NbMoSe5 in P21/m by r²SCAN+rVV10 -> average Bader volume of Nb 12.8 Å³, average Bader volume of Mo 13.8 Å³, average Bader volume of Se 25.3 Å³
tetragonal Y₂Fe₂Al in P4/mbm by r²SCAN -> electric field gradient (EFG) Vzz at yttrium nuclei 2.58 ×10²¹ V/m², quadrupole asymmetry parameter for yttrium 0.22, electric field gradient (EFG) Vzz at iron nuclei 1.54 ×10²¹ V/m², quadrupole asymmetry parameter for iron 0.76, electric field gradient (EFG) Vzz at aluminum nuclei 1.87 ×10²¹ V/m², quadrupole asymmetry parameter for aluminum 0.00
Zr3MnN in Cmcm by r²SCAN -> mean net atomic charge of Zr from Bader analysis 1.16 e, mean net atomic charge of Mn from Bader analysis -1.52 e, mean net atomic charge of N from Bader analysis -1.95 e
Zr2ON2 in C2 by r²SCAN -> computed E_gap 2.39 eV
K3PuP2S8 in P21/c by r²SCAN+rVV10 -> atomic volume 25.3 Å³/atom [lab value: volume 26.30 Å³/atom (diffraction)]
monoclinic Co₃Ni₅ in P2/m by r²SCAN -> modulus of rigidity 102 GPa, modulus of elasticity 265 GPa, Poisson's ratio σ 0.30, mass per unit volume 9.22 g/cm³, bulk modulus under hydrostatic loading 220 GPa, universal elastic anisotropy index 1.7
tetragonal Ni₂PdF₆ in P4₂/mnm by r²SCAN+U -> average Bader volume of Ni 8.9 Å³, average Bader volume of Pd 14.6 Å³, average Bader volume of F 12.7 Å³
tetragonal MnCuAl₂ in P4/mmm by r²SCAN -> avg. spin mag. moment per Mn (own + induced) 2.82 μ_B
orthorhombic BaMg₂F₇ in Cmmm by r²SCAN -> 5p orbital population per Ba atom (occupied states) 6.0, barium 5p band centre (filled states only, valence band top at zero) -8.55 eV, 2p orbital population per F atom (occupied states) 5.7, fluorine 2p band centre (filled states only, valence band top at zero) -1.50 eV
orthorhombic Ti₂Ta₂Zn in Fmmm by r²SCAN -> CIELAB lightness L* 76, redness (a*) 1, CIELAB b* 0.00, metric chroma C*ab 1
MnRh2S4 in Fd-3m by r²SCAN -> rate of change of the band gap with pressure -6.9 meV/GPa, computed dE_g/d ln V 0.72 eV, computed aV (lowest direct gap) 0.53 eV, slope of ln(magnetic moment) vs. ln(volume) 0.29, bulk modulus under hydrostatic loading 104 GPa
monoclinic CoSb₂Se₄ in C2/m by r²SCAN+rVV10 -> hole mass along the b-axis 0.38 m0, m*h,a 0.52 m0, out-of-plane hole effective mass (⊥ ab) 3.4 m0
hexagonal Sc₄ZnGeC₂ in P-6m2 by r²SCAN -> CIELAB lightness L* 77, redness (a*) -1, CIELAB b* 8, metric chroma C*ab 8
monoclinic CaV₃O₈ in C2/m by GW (G0W0 from r²SCAN) -> computed smallest direct band-gap energy Eg,dir 1.63 eV, computed SOC-corrected band gap 1.53 eV, VBM splitting between the two spin channels 1.87 eV, energy separation between the spin-up and spin-down conduction band minima 0.46 eV, QP weight at the VBM 0.68, renormalisation factor Z at the conduction-band minimum 0.70
monoclinic PdCuAg in C2/m by r²SCAN -> unscreened free-electron (Drude) plasma energy 6.77 eV, minimum unscreened plasma energy over polarizations 6.70 eV, plasmonic figure of merit −ε′/ε″ at 633 nm 0.63, solar absorptance of an opaque sample 33 %, daylight transmittance of a 10 nm film 33 %, spectral width of the hyperbolic regime 0.00 eV
cubic Y₂PdAl in Fm-3m by r²SCAN -> optical dielectric constant (real part, 633 nm) -0.63, imaginary part of the dielectric function at 633 nm 11